DFT results

## orthorhombic ordered In0.4Ga0.6P (Imm2, orthorhombic)
r2SCAN+D4 results
volume: 22 Å³ per atom

## monoclinic ordered GaPSe1.5Te1.5 (P2/m, monoclinic)
HSE06+D3(BJ) results
volume: 22 Å³ per atom

## cubic GaSb (gallium(III) antimonide) (Pa-3, cubic)
DFT-r2SCAN results
volume: 27 Å³ per atom

## triclinic C26H10N4 (P-1, triclinic), 8 GPa
r2SCAN+rVV10 results
remark: doubtful: the cell isn't fully relaxed
volume: 8 Å³ per atom
observed: C26H10N4 (P-1) at ambient pressure: volume 12.45 Å³/atom (100 K, diffraction)

## trigonal ordered HfSnS2.5Se1.5 (P3m1, trigonal)
PET-OMat-S+D3(BJ) (machine-learned potential) results
volume: 23 Å³ per atom

## monoclinic C22H8NiO6S12 (P21/c, monoclinic)
rVV10 results
volume: 14 Å³ per atom
observed: volume 14.38 Å³/atom (290 K, diffraction)

## orthorhombic Fe-Mn compound Fe7Mn (Pmmm, orthorhombic)
DFT-PBEsol results
volume: 11 Å³ per atom

## rhombohedral nickel hydride (NiH3) (R-3c, rhombohedral)
DFT-PBEsol results
volume: 6 Å³ per atom